cubic PdCuSn2 (No. 225) | PBEsol | density of states within about 0.2 eV of the Fermi level 0.480 states/eV per atom | mean Fermi velocity 9.238 10⁵ m/s | elastic constant C11 106.0 GPa | elastic constant C12 101.9 GPa | elastic constant C44 -2.87 GPa
rhombohedral K2H6PbO6 (No. 148) | r2SCAN | static dielectric constant 7
AlGa3Te4 (Pm-3m) | PBEsol (remark: doubtful) | energy of mixing from GaTe and AlTe in the Fm-3m structure -5.927 meV/atom
trigonal BaCaAu2Bi2 (No. 164) | revTPSS (remark: doubtful: it includes the strain energy of another functional's geometry) | formation energy -0.7 eV per atom
cubic Ni3AgN (No. 221) | LDA (VWN) | density of states within about 0.2 eV of the Fermi level 1.057 states/eV per atom | largest spin moment on one atom 0.000 μB
orthorhombic CsRbAgSb (No. 40) | PET-OMAD-S (machine-learned potential) (remark: without LO-TO splitting) | highest zone-center phonon frequency 188 cm⁻¹
ZrNiSi (Imma) | LDA | density of states within about 0.2 eV of the Fermi level 0.943 states/eV per atom
cubic FeRuRhGe (No. 216) | PBEsol | calculated band gap 0.0 eV
Ba2HfTiRh2P4 (C222) | PET-OMAD-S (machine-learned potential) | lowest optical phonon at the zone centre (negative if imaginary) 80.73 cm⁻¹
CsLi2Sb (R-3m) | PBEsol+D3(BJ) | lowest optical phonon at the zone centre (negative if imaginary) 44.03 cm⁻¹
hexagonal iron monogermanide (No. 191), -2.4% uniaxial strain along [1-100] | PBEsol | density of states within about 0.2 eV of the Fermi level 0.777 states/eV per atom | spin polarisation near the Fermi level -58.64 % | largest spin moment on one atom 1.510 μB | energy relative to the unstrained cell 5.712 meV/atom | uniaxial stress, positive in tension -5.433 GPa [measured: unstrained FeGe (hexagonal, P6/mmm): ordered moment 1.7 μB (for Fe, neutron diffraction)]
orthorhombic Cu2GeS3 (copper germanium sulphide) (No. 44), -1.2% uniaxial strain along [001] | PBEsol | volume 18 Å³ per atom
Ba2Bi3 (Immm), -2% biaxial strain in the (001) plane | MACE-MPA-0 (machine-learned potential) | volume 39 Å³ per atom [measured: unstrained Ba2Bi3 (Immm): volume 38.43 Å³/atom (293 K, diffraction)]
tetragonal KNaMg2Bi2 (No. 99) | r2SCAN+SOC | formation energy -0.5 eV per atom
trigonal Ba3P2O2Se6 (No. 164), +0.75% biaxial strain in the (0001) plane | DD-RSH-CAM+SOC | calculated smallest direct gap 2.623 eV
hexagonal YAuSi (No. 187) | PBEsol | bulk modulus 95 GPa